According to rSCAN, YLiSi (P-62m) (-3.6% biaxial strain in the (0001) plane) has a computed band gap of 0.00 eV.
At the DFT-r2SCAN level, BaCaHfZrO6 (F-43m) (remark: doubtful) shows a hole mass (harmonic mean over directions) of 1.273 m_e.
At the Tersoff (force field) level, GeSi3 (Pmm2) shows a volume of 20.6 Å³ per atom.
At the DFT-PBEsol level, NaNiO2 (Cmcm) (spins alternating (001) planes) shows a largest spin moment on one atom of 0.689 μB and an energy relative to the ferromagnetic start of -2.58 meV per Ni atom. Experimentally, NaNiO2 (monoclinic Jahn-Teller distorted layered structure, C2/m) has an ordered moment of 1 μB (powder, for Ni, neutron diffraction).
According to GFN1-xTB (tight binding), c-BP has a computed smallest direct gap of 3.184 eV. When BP (F-43m) is measured, the smallest direct gap is 4.25 eV (film, photo- and electroreflectance).
At the PET-OMAD-S+D3(BJ) (machine-learned potential) level, As3Sb (Pm) (remark: without LO-TO splitting) shows a highest zone-center phonon of 207 cm⁻¹.
At the DFT-PBEsol level, RuVCN (P3m1) shows a formation energy of -0.28 eV per atom.
At the DFT-r2SCAN level, Sb2S2Te (I4/mmm) (at 1.5 GPa) shows a change in volume of -2.794 %.
According to Stillinger-Weber (force field), HgCd7S6Te2 (P3m1) has a volume of 26.9 Å³ per atom.
According to PET-MAD-S 1.6 (machine-learned potential), a 2D sheet of TiSeTe has a mean in-plane Young's modulus of the sheet of 34.54 N/m.
According to PET-OMat-S (machine-learned potential), FeCuSbAs (P3m1) (remark: without LO-TO splitting) has a highest zone-center phonon of 250 cm⁻¹.
According to vdW-DF2, Sr3Ni2O5 (Immm) (+2.4% biaxial strain in the (100) plane) has a density of states within about 0.2 eV of the Fermi level of 0.518 states/eV per atom, a spin polarisation near the Fermi level of -62.71 % and a largest spin moment on one atom of 0.684 μB.
At the GFN1-xTB (tight binding) level, 24R-SiC (R3m) shows a computed band gap of 2.11 eV. Measurements on it find a band gap of 2.73 eV (24R, indirect, exciton energy gap, free-exciton binding energy not added, low temperature, optical absorption and luminescence).
At the DFT-PBE level, BaSrHfTiO6 (Cm) (+2% uniaxial strain along [001], other dimensions held) (remark: doubtful: the reference from which the result counts may be unsound) shows an energy relative to the unstrained cell of 4.176 meV/atom.
According to DFT-PBE, alpha-Si3N4 (P31c) has a lattice constant a of 7.834 Å, a lattice constant c of 5.678 Å, a density of 3.088 g/cm³, a mean distance to the nearest neighbour of 1.745 Å, a shortest distance from Si to its first shell of neighbours of 1.739 Å and a longest distance from Si to its first shell of neighbours of 1.766 Å. Measurements on Si3N4 (P31c) find a = 7.766, c = 5.615 Å (trigonal) and a density of 3.2 g/cm³ (α, ceramic, hot pressed).
At the MACE-MPA-0 (machine-learned potential) level, La3GeN3O2 (Fmm2) (remark: without LO-TO splitting) shows a highest zone-center phonon of 741 cm⁻¹.